Calculated properties

In the lab, unstrained HgS (P3121) shows a highest zone-centre phonon of 342 cm⁻¹ (Raman and infrared spectroscopy). At the PBE+D3(BJ) level, cinnabar (HgS) (space group P3221) (-1% biaxial strain in the (0001) plane) (remark: without LO-TO splitting) shows a highest zone-center phonon of 320 cm⁻¹.

According to MACE-MPA-0 (machine-learned potential), ordered W0.5Mo0.5GeSi (space group P4/mmm, #123) (remark: without LO-TO splitting) has a highest zone-center phonon of 378 cm⁻¹.

At the PET-OMat-S+D3(BJ) (machine-learned potential) level, HfSSe (space group P2/m) (+0.5% uniaxial strain along [001]) (remark: without LO-TO splitting) shows a highest zone-center phonon of 315 cm⁻¹.

According to DFT (PBEsol), cadmium gallate (space group R3m, #160) (remark: without LO-TO splitting) has a highest zone-center phonon of 669 cm⁻¹.

At the PET-OMat-S (machine-learned potential) level, Cs2TlNiF6 (space group Fm-3m, #225) (remark: without LO-TO splitting) shows a highest zone-center phonon of 362 cm⁻¹.

According to DFT-LDA, ordered NaMg0.5Cd0.5 (space group P6_3/mmc, #194) (uniaxial strain ∥ [1-100]: +4.5%) (remark: without LO-TO splitting) has a highest zone-center phonon of 200 cm⁻¹.

According to AM05, ordered InAs0.5Sb0.5 (space group P3m1, #156) (under 4.5 GPa pressure) (remark: without LO-TO splitting) has a highest zone-center phonon of 223 cm⁻¹.

At the r2SCAN meta-GGA level, RuNiSi2 (space group P2_1, #4) (ε_biax = +1.6% in the (100) plane) (remark: without LO-TO splitting) shows a highest zone-center phonon of 433 cm⁻¹.

At the DFT-LDA level, a 2D form of tungsten disulfide (remark: without LO-TO splitting) shows a highest zone-center phonon of 443 cm⁻¹.

According to rVV10, RuBN2 (space group P-6m2, #187) (remark: without LO-TO splitting) has a highest zone-center phonon of 991 cm⁻¹.

At the DFT (PBEsol) level, YAlO3 (space group R32) (remark: without LO-TO splitting) shows a highest zone-center phonon of 696 cm⁻¹.

At the MACE-MPA-0 (machine-learned potential) level, CuInSSe (space group Pmm2) (-2.25% uniaxial strain along [100]) (remark: without LO-TO splitting) shows a highest zone-center phonon of 270 cm⁻¹.

At the DFT (PBE) level, a sheet of CuTe (remark: without LO-TO splitting) shows a highest zone-center phonon of 200 cm⁻¹.

According to PET-OMAD-S+D3(BJ) (machine-learned potential), PbCdI4 (space group P3m1, #156) (ε_biax = +1.2% in the (0001) plane) (remark: without LO-TO splitting) has a highest zone-center phonon of 137 cm⁻¹.

At the DFT-LDA level, zinc tin nitride (space group R3m, #160) (remark: without LO-TO splitting) shows a highest zone-center phonon of 637 cm⁻¹.

At the DFT (PBEsol) level, a 2D form of Ge2CO2 (remark: without LO-TO splitting) shows a highest zone-center phonon of 822 cm⁻¹.